{"formula": "K3PO3S", "sg": "R3c", "xc": "r2SCAN", "rigidity modulus [GPa]": 15.4, "Young's modulus of elasticity [GPa]": 39.6, "ν": 0.29, "density [g/cc]": 2.33, "B [GPa]": 30.6, "universal anisotropy factor A_U": 0.16}
{"formula": "Au1 Ga1 V1", "sg": "#129", "xc": "r2SCAN", "rigidity modulus [GPa]": 36.8, "Young's modulus of elasticity [GPa]": 99.8, "ν": 0.36, "density [g/cc]": 11.4, "B [GPa]": 113, "universal anisotropy factor A_U": 0.76}
{"formula": "yttrium iodide", "sg": "#148", "xc": "r²SCAN+rVV10", "rigidity modulus [GPa]": 7.4, "Young's modulus of elasticity [GPa]": 18.5, "ν": 0.24, "density [g/cc]": 4.62, "B [GPa]": 11.8, "universal anisotropy factor A_U": 0.52, "observed": "density = 4.62 g/cm³ (trigonal)"}
{"formula": "Fe4 Ti5 Zn1", "sg": "#123", "xc": "r2SCAN", "rigidity modulus [GPa]": 87.8, "Young's modulus of elasticity [GPa]": 220, "ν": 0.25, "density [g/cc]": 6.56, "B [GPa]": 150, "universal anisotropy factor A_U": 0.05}
{"formula": "Ag3 F8 Pd1", "sg": "#166", "xc": "r2SCAN", "rigidity modulus [GPa]": 16.6, "Young's modulus of elasticity [GPa]": 46.1, "ν": 0.39, "density [g/cc]": 5.88, "B [GPa]": 69.2, "universal anisotropy factor A_U": 1.7}
{"formula": "Al4 Au4 Ca3", "sg": "#71", "xc": "r2SCAN", "rigidity modulus [GPa]": 31.6, "Young's modulus of elasticity [GPa]": 84.0, "ν": 0.33, "density [g/cc]": 7.48, "B [GPa]": 81.9, "universal anisotropy factor A_U": 1.3}
{"formula": "Mg4TiIn5", "sg": "P4/mmm", "xc": "r2SCAN", "rigidity modulus [GPa]": 22.2, "Young's modulus of elasticity [GPa]": 58.6, "ν": 0.32, "density [g/cc]": 5.46, "B [GPa]": 55.0, "universal anisotropy factor A_U": 0.67}
{"formula": "ordered CdSe0.5S0.5", "sg": "#122", "xc": "r²SCAN+rVV10", "rigidity modulus [GPa]": 15.2, "Young's modulus of elasticity [GPa]": 42.1, "ν": 0.38, "density [g/cc]": 5.23, "B [GPa]": 58.4, "universal anisotropy factor A_U": 1.4}
{"formula": "Cu3 S1 Ta1 Te3", "sg": "#160", "xc": "r²SCAN+rVV10", "rigidity modulus [GPa]": 26.3, "Young's modulus of elasticity [GPa]": 64.9, "ν": 0.23, "density [g/cc]": 6.70, "B [GPa]": 39.9, "universal anisotropy factor A_U": 0.10}
{"formula": "YCo2Si", "sg": "Cmcm", "xc": "r2SCAN", "rigidity modulus [GPa]": 71.9, "Young's modulus of elasticity [GPa]": 183, "ν": 0.27, "density [g/cc]": 6.32, "B [GPa]": 133, "universal anisotropy factor A_U": 0.14}
{"formula": "Mg5 Ru1", "sg": "#12", "xc": "r2SCAN", "rigidity modulus [GPa]": 35.4, "Young's modulus of elasticity [GPa]": 86.8, "ν": 0.23, "density [g/cc]": 3.19, "B [GPa]": 51.0, "universal anisotropy factor A_U": 2.4}
{"formula": "Co1 Fe3", "sg": "#51", "xc": "r2SCAN", "rigidity modulus [GPa]": 100, "Young's modulus of elasticity [GPa]": 257, "ν": 0.28, "density [g/cc]": 8.20, "B [GPa]": 197, "universal anisotropy factor A_U": 0.49}
{"formula": "arsenic trisulfide", "sg": "#62", "xc": "r²SCAN+rVV10", "rigidity modulus [GPa]": 13.3, "Young's modulus of elasticity [GPa]": 34.2, "ν": 0.29, "density [g/cc]": 3.71, "B [GPa]": 22.4, "universal anisotropy factor A_U": 5.0, "observed": "As2S3 (amorphous): shear modulus = 6 GPa, Young's modulus = 15.9 GPa (298 K); As2S3 (amorphous, glass): Poisson's ratio = 0.296; As2S3 (monoclinic alpha (orpiment), P21/c): bulk modulus = 13.3 GPa (300 K, high-pressure powder XRD); As2S3 (orpiment, P21/c): density = 3.4 g/cm³"}
{"formula": "Mg1 S3 Sc2", "sg": "#164", "xc": "r2SCAN", "rigidity modulus [GPa]": 53.4, "Young's modulus of elasticity [GPa]": 135, "ν": 0.26, "density [g/cc]": 3.28, "B [GPa]": 95.1, "universal anisotropy factor A_U": 0.64}
{"formula": "Sc1 Zr1", "sg": "#62", "xc": "r2SCAN", "rigidity modulus [GPa]": 42.8, "Young's modulus of elasticity [GPa]": 108, "ν": 0.26, "density [g/cc]": 4.74, "B [GPa]": 75.6, "universal anisotropy factor A_U": 0.03}
{"formula": "Ag1 Ca2 Zn16", "sg": "#160", "xc": "r2SCAN", "rigidity modulus [GPa]": 42.3, "Young's modulus of elasticity [GPa]": 108, "ν": 0.28, "density [g/cc]": 6.76, "B [GPa]": 80.7, "universal anisotropy factor A_U": 0.13}
{"formula": "Mn5 Ru3", "sg": "#65", "xc": "r2SCAN", "rigidity modulus [GPa]": 88.3, "Young's modulus of elasticity [GPa]": 223, "ν": 0.27, "density [g/cc]": 8.87, "B [GPa]": 158, "universal anisotropy factor A_U": 1.4}
{"formula": "Au3 Pd1 Sn6", "sg": "#156", "xc": "r2SCAN", "rigidity modulus [GPa]": 17.6, "Young's modulus of elasticity [GPa]": 49.2, "ν": 0.40, "density [g/cc]": 9.91, "B [GPa]": 82.8, "universal anisotropy factor A_U": 0.31}
{"formula": "Ag2 In1 Sc1", "sg": "#225", "xc": "r2SCAN", "rigidity modulus [GPa]": 28.3, "Young's modulus of elasticity [GPa]": 77.3, "ν": 0.37, "density [g/cc]": 8.15, "B [GPa]": 95.7, "universal anisotropy factor A_U": 9.0}
{"formula": "LaRh2Al10", "sg": "Cmcm", "xc": "r2SCAN", "rigidity modulus [GPa]": 76.1, "Young's modulus of elasticity [GPa]": 188, "ν": 0.23, "density [g/cc]": 4.76, "B [GPa]": 117, "universal anisotropy factor A_U": 0.03}
{"formula": "CsEuCl3", "sg": "Pm-3m", "xc": "r²SCAN+rVV10", "rigidity modulus [GPa]": 13.0, "Young's modulus of elasticity [GPa]": 33.4, "ν": 0.28, "density [g/cc]": 3.74, "B [GPa]": 25.7, "universal anisotropy factor A_U": 2.8}
{"formula": "Ga3 N5 Sr3", "sg": "#2", "xc": "r2SCAN", "rigidity modulus [GPa]": 48.9, "Young's modulus of elasticity [GPa]": 127, "ν": 0.30, "density [g/cc]": 5.34, "B [GPa]": 102, "universal anisotropy factor A_U": 0.92, "observed": "density = 5.322 g/cm³ (triclinic, X-ray density)"}
{"formula": "Al4 Ba1 Pd1", "sg": "#51", "xc": "r2SCAN", "rigidity modulus [GPa]": 37.2, "Young's modulus of elasticity [GPa]": 91.4, "ν": 0.23, "density [g/cc]": 4.43, "B [GPa]": 53.3, "universal anisotropy factor A_U": 0.59}
{"formula": "B1 Ru2 Sn2 Sr1", "sg": "#123", "xc": "r2SCAN", "rigidity modulus [GPa]": 73.3, "Young's modulus of elasticity [GPa]": 180, "ν": 0.23, "density [g/cc]": 7.79, "B [GPa]": 104, "universal anisotropy factor A_U": 0.52}